Calculated properties

Q: What does r2SCAN meta-GGA give for Hf1 N3 Sc1 Zr1 (space group I4mm)?
A: The cell volume per atom is 11.7 Å^3/atom.

Q: What does rev-vdW-DF2 give for Ge1 S1 (space group Cmcm)?
A: The cell volume per atom is 20.2 Å^3/atom.
In experiments on Ge1 S1 (Pnma), the volume is 20.54 Å³/atom (diffraction).